DFT-PBE gives Ge₃N₄ (germanium nitride) in I4̄3d a frequency of the lowest Γ-point optical mode (negative values denote imaginary frequencies) of 144.6 1/cm, a ⟨ε_∞⟩ of 5.881, a static refractive index n(0) averaged over directions of 2.425 and an optical birefringence (extraordinary minus ordinary) of 0.000. In the lab, Ge3N4 (Fd-3m) shows a refractive index of 2.4 (Brillouin scattering combined with laser ultrasonics).